First-principles data

* HfTiIr2Co2Zn2 [P-4m2], Ta substituting for Ti, 1 in 4: r²SCAN unit-cell parameter a 4.264 Å, c 6.109 Å, ⟨d_NN⟩ (dopant site, 8-fold coordination) 2.597 Å, relative change in volume per atom 0.724 %
* FeNi4Al3 [Cmmm]: r²SCAN (remark: not the ground state; doubtful) modulus of rigidity (Hill average) 71.73 GPa, polycrystalline Young's modulus (Hill) 189.8 GPa, largest normal-mode wavenumber at the simulation cell's Brillouin-zone center 375.2 cm⁻¹, orbital moment m_orb of the most strongly magnetic element 0.034 μB, ν_H 0.323, longitudinal wave speed c_L in a polycrystal 6.447 km/s
* Ta6Ru7 [R-3m], neutral Ru vacancy (6-fold site), 52-atom cell, Ta-rich: PET-OMAD-S (machine-learned potential) energy of formation 1.79 eV
* Ti6In2N [Fm-3m]: PET-OMat-S (machine-learned potential) (remark: without LO-TO splitting) highest-frequency Γ mode without LO–TO splitting 490 cm⁻¹
* ordered Hf0.6Ti0.4Se1.8Te0.2 [P3m1], neutral selenium-site vacancy (site 1 of 9), 45-atom cell: r²SCAN density of states within about 0.4 eV of the Fermi energy 0.353 states/eV per atom
* Ag2Cd2Ga2TeSe5 [P1]: PET-OMat-S (machine-learned potential) bulk elastic modulus 44 GPa
* Mg3ZrCu4 [R-3m]: GGA-PBEsol density of states within about 0.2 eV of the Fermi energy 0.435 states/eV per atom, modulus of rigidity (Hill average) 38.72 GPa, polycrystalline Young's modulus (Hill) 101.4 GPa, single-crystal elastic constant C11 164.1 GPa, single-crystal elastic constant C12 53.67 GPa, single-crystal elastic constant C13 48.33 GPa
* CoNiGe [P-62m], (10-10) surface, 5.7 Å film: r²SCAN work function 4.65 eV
* RbTlIn2Cl4 [P2/m], substitutional sodium on the rubidium site, 1 in 4: GGA-PBEsol energy of substitution 0.32 eV
* TiPdSi [P-62m]: PET-MAD-S 1.6 (machine-learned potential) mean atomic volume 14.7 Å³ per atom
* Cu2SiS3 [Cmc21], substitutional nickel on the copper site, 1 in 12: DD-r2SCANH calculated largest E_g near the Fermi energy 2.189 eV, calculated energy separation between the highest filled and lowest empty states 2.189 eV, total spin magnetic moment of the cell 1 μB, maximum site-projected spin moment 0.933 μB [experimental value: undoped Cu2SiS3 (Cc): band gap 2.56 eV (powder)]
* Co4PdAl5 [P4/mmm], (101) surface, 8.3 Å film: r²SCAN work function 4.16 eV